Computed values

According to DFT-r2SCAN, Sr₂ZrTiO₆ (I4/m, no. 87) has a static dielectric constant of 73.5.
At the DFT-PBE level, SnPb₂Mg₃Se₆ (C2/m, no. 12) (remark: doubtful) shows a static dielectric constant of 63.9.
According to DFT-PBEsol, double perovskite LiBa2ReO6 (Fm-3m) has a static dielectric constant of 24.4.
At the DFT-PBEsol level, AlN (Fm-3m) shows a static dielectric constant of 18.1. As measured, AlN (wurtzite, P63mc) has a static permittivity of 9.14 (quoted from earlier experiment).
At the DFT-PBEsol level, brannerite-type CdV2O6 (C2/m) shows a static dielectric constant of 22.3.
At the DFT-PBEsol level, alpha-LiAlO₂ (R-3m, no. 166) shows a static dielectric constant of 11.2.
At the PBE+D3(BJ) level, Sn₃ZnO₄ (Amm2, no. 38) shows a static dielectric constant of 16.1.
According to PBE+D3, Cs₃RbH₄ (Pm-3m, no. 221) has a static dielectric constant of 12.0.
According to DFT-PBEsol, zinc blende AlP (F-43m, no. 216) has a static dielectric constant of 10.5. Experimentally, it has a static permittivity of 9.8 (300 K).
At the DFT-PBEsol level, SnSiO₄ (Cmmm, no. 65) shows a static dielectric constant of 12.8.
At the DFT-PBEsol level, Y₂ScInF₁₂ (I-42m, no. 121) shows a static dielectric constant of 8.4.
At the DFT-PBEsol level, Rb2Sn2O3 (R-3m) (remark: doubtful) shows a static dielectric constant of 10.5.
According to DFT-PBEsol, BaSrTi₂O₆ (R3m, no. 160) has a static dielectric constant of 105.1. Experimentally, Ba0.5Sr0.5TiO3 (alloy, Pm-3m) has a static permittivity of 1164 (ceramic, 298 K).
At the DFT-PBE level, NaBiZrTiO₆ (Cm, no. 8) shows a static dielectric constant of 18.8. As measured, NaBiZrTiO6 (alloy, R3c) has a static permittivity of 274 (295 K, LCR meter).
At the DFT-PBE level, Sc2InAlN4 (C2/m) shows a static dielectric constant of 49.0.
According to DFT-PBE, YTaO₄ (P2₁/c, no. 14) has a static dielectric constant of 34.1.